First-principles data

Within r2SCAN, trigonal NdCu3S3 in P-31m is found to have a crystallographic density Dx of 5.59 g/cm^3 and a signed distance to the hull of all other phases (positive above) of 21 meV atom⁻¹.
the (110) tetragonal TiPt8 surface in I4/mmm (slab: large) was studied in RPBE, where its S adsorption energy (RPBE) equals -1.63 eV.
Within LDA, the (10-12) surface of BaPdZn in P63/mmc is found to have an E_vac − EF of 3.04 eV.
Within r2SCAN, the (112) surface of NbBe4 in I4/mmm is found to have a specific surface energy of 2.93 J m-2.
Within r2SCAN, monoclinic Na2Ti6O13 in C2/m is found to have a G of 39 GPa and a modulus of elasticity in tension of 106 GPa.
monoclinic Pb27CuSn8Te36 in Pm was studied in r2SCAN+rVV10, where its cell volume per atom equals 33.5 Å3/atom.
palmierite-type Ba3V2O8 was studied in r2SCAN, where its STH level depth equals 1.49 eV and its stabilisation energy of the self-trapped hole relative to the delocalised hole equals 0.576 eV.
tetragonal MgGa2SiN4 in I-42m was studied in the study of doping limits (r2SCAN, against HSE06's band edges), where its n-type dopability limit below the conduction-band minimum (CBM) equals 0.40 eV, its p-type dopability limit above the valence band edge equals 1.71 eV and its lower of the n-type and p-type doping limits equals 0.40 eV.
Within PBEsol, the (110) tetragonal La3Si surface in P42/n is found to have a specific surface energy of 0.89 J m-2.
rhombohedral NiB4 in R-3m was studied in r2SCAN+rVV10, where its crystallographic density Dx equals 4.67 g/cm^3, its signed distance to the hull of all other phases (positive above) equals 63 meV atom⁻¹, its E_coh equals 6.06 eV atom⁻¹ and its density of states at the Fermi level equals 0.16 per eV per atom.
triclinic KCu7P16 in P1 was studied in r2SCAN, where its crystallographic density Dx equals 3.85 g/cm^3, its signed distance to the hull of all other phases (positive above) equals 95 meV atom⁻¹ and its E_coh equals 3.56 eV atom⁻¹.
Within r2SCAN, the (112) tetragonal Pt5SnSi surface in P4/mmm is found to have a specific surface energy of 1.60 J m-2.
umangite (Cu3Se2) was studied in r2SCAN, where its formation energy equals -0.20 eV atom⁻¹. In the lab, Cu3Se2 (P-421m) shows a formation enthalpy of -0.205 eV/atom (powder, 298.15 K, calorimetry).
Within r2SCAN+rVV10, a neutral Te vacancy in AgGaSnTe4 in I-4 (Te-rich) is found to have a formation energy E_f of 1.64 eV.
Within r2SCAN+rVV10, Ag8Hg8CoSb7Se16 in P1 is found to have a largest atom-resolved magnetic moment of 2.36 μB, a saturation magnetization of 0.00 T, an absolute spin polarisation at the Fermi level of 0.00 % and an E(lowest non-FM order) − E(FM) of -5 meV per magnetic atom.
Within the study of a defect (r2SCAN, against HSE06's band edges), a Fe atom occupying a Si lattice site in forsterite (Mg2SiO4) is found to have a ΔEf of the defect at midgap under optimal growth conditions for its formation of 0.81 eV.
monoclinic ZrTiTe4 in P2/m was studied in vdW-DF3-opt2, where its net magnetization equals 0.00 μ_B/atom.
Within r2SCAN, the (130) orthorhombic Zr3GeN surface in Cmcm (remark: on (130), next to Zr) is found to have a H2O dissociation barrier relative to the adsorbed molecule at the r2SCAN level of 0.27 eV, an E_ads(dissociated H2O, adjacent fragments, r2SCAN) of -2.68 eV and a r2SCAN transition-state energy for H2O dissociation of -0.654 eV.
Within r2SCAN, Pd2Te in Pnma is found to have a G of 17 GPa and a modulus of elasticity in tension of 49 GPa.
Within r2SCAN, the (0001) surface of LiMg2 in P-3m1 (slab: large) is found to have a meta-GGA (r2SCAN) adsorption energy for *Cl of -2.90 eV, a ΔE_ads(OH) at the r²SCAN level of -2.32 eV and a ΔE(Cl*) − ΔE(OH*) computed with r2SCAN of -0.586 eV.
Pb2P2O7 in P-1 (gap: HSE06, wavelength: 589, thickness: 500) was studied in r2SCAN with independent particles and HSE06's gap, at 589 nm, where its refractive index at 589 nm (for photon energies below the direct gap) equals 1.90 and its refractive-index anisotropy Δn at 589 nm (when below the direct energy gap) equals 0.023.
Within r2SCAN+rVV10, ZrSnTe4 in Cmc21 is found to have a cell volume per atom of 32.0 Å3/atom.
the (0001) rhombohedral Mn6Fe7 surface in R-3m was studied in r2SCAN, where its meta-GGA (r2SCAN) adsorption energy for *O equals -1.22 eV.
Ba2Fe6O11 in Pnnm was studied in r2SCAN+U, where its largest atom-resolved magnetic moment equals 3.99 μB, its saturation magnetization equals 0.00 T and its E(lowest non-FM order) − E(FM) equals -241 meV per magnetic atom.
the (001) orthorhombic Tm4Ni3Ga surface in Pmm2 was studied in RPBE, where its N adsorption energy (RPBE) equals -1.04 eV.
Within r2SCAN, the neutral Ta vacancy in tetragonal ScTi2TaRu4 in P4/mmm is found to have a total magnetic moment difference (cell with one vacancy minus perfect cell) of 0.00 μB.
Within r2SCAN, the (011) orthorhombic Ti3W13 surface in Amm2 is found to have a specific surface energy of 3.58 J m-2.
Within r2SCAN, the neutral Bi vacancy in orthorhombic BiAsS3 in Pna21 is found to have a total magnetic moment difference (cell with one vacancy minus perfect cell) of 1 μB.
tetragonal Er5Au2Bi in I4/mcm was studied in r2SCAN+rVV10 (remark: 4f moments left out), where its net magnetization equals 0.00 μ_B/atom.
Within HSE06, tetragonal CuMg2GaS4 in I-42m is found to have a calculated minimum direct band gap of 2.98 eV, a crystallographic density Dx of 3.09 g/cm^3 and a signed distance to the hull of all other phases (positive above) of 25 meV atom⁻¹.
Within HSE06, trigonal GaGeO3 in P-31m is found to have a Nv*K* (electrons, HSE06) of 1, an effective mass m* of electrons along the axis of smallest mass from the HSE06 hybrid functional of 0.25 mₑ, a largest principal electron effective mass (HSE06) of 0.34 mₑ, an assured HSE06 conduction-band complexity factor of 1, an assured conduction-band density of states effective mass at the HSE06 level of 0.30 mₑ and a smallest vertical energy difference, up to 5 eV, between the electron band and the next band near the conduction band edge in HSE06 of 3.20 eV.
orthorhombic KLaSi(CN2)4 in P21212 was studied in DD-r2SCANH with spin-orbit coupling, where its Eg^dir − Eg (DD-r2SCANH) equals 0.00 eV.